Calculated properties

r2SCAN+SOC run on Mg2ScAu (space group F-43m, #216) finished: volume per atom = 19.0 Å³ per atom
PBEsol run on Cs2PdBr4 (space group I4/mmm) finished: volume per atom = 41.0 Å³ per atom
PBEsol run on LaBiO2Se (space group I4mm, #107) finished: volume per atom = 18.9 Å³ per atom
PBEsol run on In3AlAs4 (space group R3m, #160), uniaxial strain ε = +2.4% along [11-20] finished: volume per atom = 27.1 Å³ per atom
PBEsol run on NaBTiO4 (space group I-4) finished: volume per atom = 12.7 Å³ per atom
MACE-MPA-0 (machine-learned potential) run on Be3Hg5S6Se2 (space group P3m1, #156) finished: volume per atom = 22.7 Å³ per atom
AM05 run on Li2TeF6 (space group P-31m) finished: volume per atom = 11.8 Å³ per atom
rev-vdW-DF2 run on GaAl2Ge (space group R3m, #160) finished: volume per atom = 19.3 Å³ per atom
r2SCAN run on AlVO4 (space group F-43m), at 4.5 GPa finished: volume per atom = 20.2 Å³ per atom
PET-MAD-S 1.6 (machine-learned potential) run on BaPtZn (space group P-6m2, #187) finished: volume per atom = 25.9 Å³ per atom
PBEsol run on CuNbO3 (space group C2/m, #12), (001)-plane biaxial strain: +0.8% finished: volume per atom = 14.0 Å³ per atom; vs experiment: unstrained CuNbO3 (C2/m): volume 13.54 Å³/atom (diffraction)
PBEsol run on CsNa2LaI6 (space group R3, #146) finished: volume per atom = 43.8 Å³ per atom
HSE12s run on Zr6C2O (space group P-31m, #162) finished: volume per atom = 16.8 Å³ per atom
LDA run on wurtzite MgTe (space group P63mc), at 2 GPa finished: volume per atom = 31.1 Å³ per atom; vs experiment: MgTe (P63mc) at ambient pressure: volume 33.00 Å³/atom (diffraction)
TM run on Cd5S2Se3 (space group R3m, #160) finished: volume per atom = 27.1 Å³ per atom
HISS+SOC run on VNbC (space group R3m, #160) finished: volume per atom = 12.3 Å³ per atom
HISS+SOC run on D022 TaAl3 (space group I4/mmm), +1% biaxial strain in the (001) plane finished: volume per atom = 15.8 Å³ per atom; vs experiment: unstrained TaAl3 (I4/mmm): volume 15.75 Å³/atom (293 K, diffraction)
BEEF-vdW run on Mo2NbRu2Cu (space group P4mm, #99) finished: volume per atom = 15.1 Å³ per atom
LDA run on LaCoSn5 (space group P4/mmm, #123) finished: volume per atom = 22.8 Å³ per atom
rMS-RPBEl run on PbSiO3 (space group Pm-3m, #221), (001)-plane biaxial strain: -4.5% finished: volume per atom = 10.1 Å³ per atom; vs experiment: unstrained PbSiO3 (P2/c): volume 14.93 Å³/atom (diffraction)
HSE06 run on Cs2Na3LiAs2 (space group Pm, #6) finished: volume per atom = 32.4 Å³ per atom
optB88-vdW run on LaRhP (space group I4_1md, #109) finished: volume per atom = 21.0 Å³ per atom
LDA run on RbKZnO2 (space group I4mm, #107) finished: volume per atom = 19.9 Å³ per atom
N12 run on Pd3AuInSn (space group P3m1, #156) finished: volume per atom = 16.9 Å³ per atom